Simulation summary

hybrid DFT (HSE06) run on tetragonal GaAl₂As₂Sb (I-4m2), +2.25% uniaxial strain along [100] finished: calculated smallest direct gap = 1.577 eV
r²SCAN50 run on trigonal ordered In₀.₅Ga₀.₅S₀.₇₅Se₀.₂₅ (P3m1), at 1.5 GPa finished: calculated smallest direct gap = 4.284 eV
CAM-B3LYP+SOC run on monoclinic KLaTi₂O₆ (C2/m), +1% uniaxial strain along [010] finished: calculated smallest direct gap = 8.259 eV
LMBJ run on monoclinic ditin trioxide (C2/m), +2% biaxial strain in the (001) plane finished: calculated smallest direct gap = 2.676 eV
DFT (LDA) run on tetragonal zirconium orthogermanate (I4₁/a), +1.5% biaxial strain in the (001) plane, other dimensions held finished: calculated smallest direct gap = 3.799 eV
DFT (r2SCAN) run on trigonal dithallium oxide (P-3m1), on the lattice of Cs2O finished: calculated smallest direct gap = 0.523 eV
evGW@r²SCAN run on InAl2P2As (I-4m2), -3% biaxial strain in the (110) plane finished: calculated smallest direct gap = 2.370 eV
optB86b-vdW run on monoclinic bismuth(III) bromide (C2/m), +0.5% biaxial strain in the (001) plane finished: calculated smallest direct gap = 2.647 eV
GW (G0W0@HSE06) run on cubic aluminum orthoarsenate (F-43m) finished: calculated smallest direct gap = 8.578 eV
GW (G0W0@r²SCAN) run on 2H-gallium monosulfide finished: calculated smallest direct gap = 3.155 eV [experimental value: smallest direct gap = 2.79 eV (powder, diffuse reflectance)]
HSE12 run on ZnCl2 (I-42d) finished: calculated smallest direct gap = 6.097 eV
hybrid DFT (HSE06) run on monoclinic CsKScBiS₄ (P2/m) finished: calculated smallest direct gap = 2.803 eV
hybrid DFT (HSE06) run on 8H-carborundum, -1.5% uniaxial strain along [1-100] finished: calculated smallest direct gap = 3.840 eV [experimental value: unstrained SiC (3C, F-43m): smallest direct gap = 6.0 eV (298 K)]
hybrid DFT (HSE06) run on orthorhombic Rb₂CdI₃Cl (Immm), on the lattice of Rb2MgI3Cl finished: calculated smallest direct gap = 2.915 eV
DSH run on orthorhombic Fr₃CsBr₄Cl₄ (Amm2) finished: calculated smallest direct gap = 5.507 eV
DSH run on cubic Cs₂LiYI₆ (Fm-3m) finished: calculated smallest direct gap = 5.318 eV
DD-PBE0 run on rhombohedral ordered Mg₀.₅Cd₀.₅S (R3m), +1.5% biaxial strain in the (0001) plane, other dimensions held finished: calculated smallest direct gap = 3.177 eV
hybrid DFT (HSE06) run on pyrochlore scandium pyrosilicate (Fd-3m), -3% biaxial strain in the (111) plane finished: calculated smallest direct gap = 5.758 eV
DFT (PBEsol) run on tetragonal B₂NP (I-42d), +2% uniaxial strain along [100] finished: calculated smallest direct gap = 2.006 eV
DSH run on tetragonal AgAlSiS₄ (I-4) finished: calculated smallest direct gap = 4.718 eV
HSE12+SOC run on Cs3F2Br (P-3m1), -1.5% biaxial strain in the (10-10) plane finished: calculated smallest direct gap = 5.707 eV
SCAN+rVV10 run on monoclinic ordered In₀.₅Ga₀.₂₅Al₀.₂₅P (Pm), -1% uniaxial strain along [010] finished: calculated smallest direct gap = 1.313 eV
hybrid DFT (HSE06) run on cubic Na₃LuO₃ (Pm-3m) finished: calculated smallest direct gap = 3.126 eV, hole mass (harmonic mean over directions) = 0.699 m_e
DFT (LDA) run on trigonal Mg₂Al₂S₂Se₃ (P-3m1), -4.5% uniaxial strain along [1-100], other dimensions held finished: calculated smallest direct gap = 1.389 eV